First-principles data

cubic Al24MnTi7 (Pm-3m, no. 221) by DFT-r2SCAN → net moment 0.15 μB/atom
rhombohedral C2NF3 (R3m, no. 160) by HSE06+D3 → calculated band gap 9.25 eV
monoclinic InPd3Si4 (P21/m, no. 11) by DFT-r2SCAN → density 6.32 g/cm³, energy above competing phases 142 meV/atom, cohesive energy 4.45 eV/atom, states at Fermi level 0.33 per eV per atom
orthorhombic BaB5O4 (Pmn21, no. 31) by DFT-r2SCAN → shear modulus 103 GPa, Young's modulus 251 GPa
trigonal Cu2MnCr2WSr3 (P-3m1, no. 164) by DFT-r2SCAN → volume 26.5 Å³/atom
rhombohedral ZrCr2NiO6 (R3, no. 146) by r2SCAN+U → calculated least direct gap 3.02 eV
tetragonal CoMnGe (P4/nmm, no. 129) by DFT-r2SCAN → shear modulus 46 GPa, Young's modulus 122 GPa
Fe5Co2Al7 (Cmmm) by DFT-r2SCAN → volume 12.2 Å³/atom
NbCr4C2N (R-3m) by DFT-r2SCAN → bulk modulus 165 GPa
tetragonal PdNi4 (I4/m, no. 87), u: 6.6, j: 0.88, double counting: fixed, bands: pbesol, kelvin: 600 by PBEsol+DMFT at 600 K with U = 6.6 eV, J = 0.88 eV and a fixed double counting → magnetic ions' share of the states at the poorer edge of the gap by DMFT, taken as 0 if there is no gap or a wide band sets it 0.00 %
terbium ruthenate pyrochlore by DFT-r2SCAN → lead of the best altermagnetic order over the best other 0.0 meV per magnetic atom
Cu2ZrO4 (P-1) by DFT-r2SCAN → largest atomic moment 0.60 μB, magnetisation 0.00 T, lead of parallel spins over the best other order -38 meV per magnetic atom
cubic MnCoTe(210) slab (F-43m, no. 216) by DFT-r2SCAN → surface energy 1.20 J/m2
orthorhombic SrLiP (Pnma, no. 62) by a fit to the RPA's screening (on r2SCAN's bands) → inverse range of the screening 1.19 Å⁻¹
tetragonal Ba2Tl2GeSe5 (I4/m, no. 87) by DFT-r2SCAN → volume 31.5 Å³/atom
monoclinic Nb3TaAl4O16 (P2, no. 3) by DFT-r2SCAN → shear modulus 99 GPa, Young's modulus 259 GPa
hexagonal Sn4C (P6/m, no. 175) by DFT-r2SCAN → volume 24.5 Å³/atom
monoclinic Ti5Te6 (C2/m, no. 12) by r2SCAN+rVV10 → energy of formation -0.84 eV/atom
Tl2Cd3Te4 (Ibam) by r2SCAN+rVV10 → density 6.93 g/cm³, energy above competing phases 60 meV/atom, cohesive energy 2.48 eV/atom
orthorhombic MgBa3O4 (Pmc21, no. 26) by DFT-r2SCAN → net moment 0.00 μB/atom
CdTeO2F2 (Cmcm) by DFT-r2SCAN → density 5.55 g/cm³, energy above competing phases 54 meV/atom, cohesive energy 3.52 eV/atom
NiTa2O6 (P42/mnm) by r2SCAN+U → largest atomic moment 1.71 μB, magnetisation 0.00 T, lead of parallel spins over the best other order -4 meV per magnetic atom; vs measured: ordered moment 1.93 μB (for Ni, at 2 K, by neutron diffraction, on a powder)
rutile-type iron dioxide, double counting: fixed, bands: pbesol, kelvin: 600 by PBEsol+DMFT at 600 K with a fixed double counting → magnetic ions' share of the states at the poorer edge of the gap by DMFT, taken as 0 if there is no gap or a wide band sets it 0.00 %, mean lasting moment of the Fe atoms by DMFT 2.85 μB
Zn2GeO3 (P21/c) by DFT-r2SCAN → calculated band gap 2.91 eV
NaBaB11C (Imm2) by r2SCAN+rVV10 → net moment 0.00 μB/atom
monoclinic V2AlB2O8 (P21/c, no. 14) by DFT-HSE06 → calculated least direct gap 2.23 eV, density 3.98 g/cm³, energy above competing phases 42 meV/atom
rhombohedral hafnium dinitrate oxide (R-3, no. 148) by r2SCAN+rVV10 → calculated band gap 3.94 eV
tetragonal Be2PCl (I-42d, no. 122) by DFT-r2SCAN → net moment 0.00 μB/atom
orthorhombic TiMg3O5 (Pbam, no. 55) by DFT-r2SCAN → density 3.77 g/cm³, energy above competing phases 81 meV/atom, cohesive energy 5.71 eV/atom
orthorhombic praseodymium trihydride (Pmmn, no. 59) by DFT-r2SCAN → density 5.70 g/cm³; vs measured: PrH3 (fcc, Fm-3m): density 5.56 g/cm³
trigonal Mg3Si4B6F40 (P-3, no. 147), gap: G0W0, wavelength: 150, thickness: 500 by r2SCAN with independent particles and G0W0's gap, at long wavelengths → long-wave refractive index by independent particles 1.27, long-wave birefringence by independent particles 0.002
trigonal Mn3Y2P4 (P-3m1, no. 164) by r2SCAN+rVV10 → density 4.29 g/cm³, energy above competing phases 83 meV/atom, cohesive energy 4.78 eV/atom, states at Fermi level 0.03 per eV per atom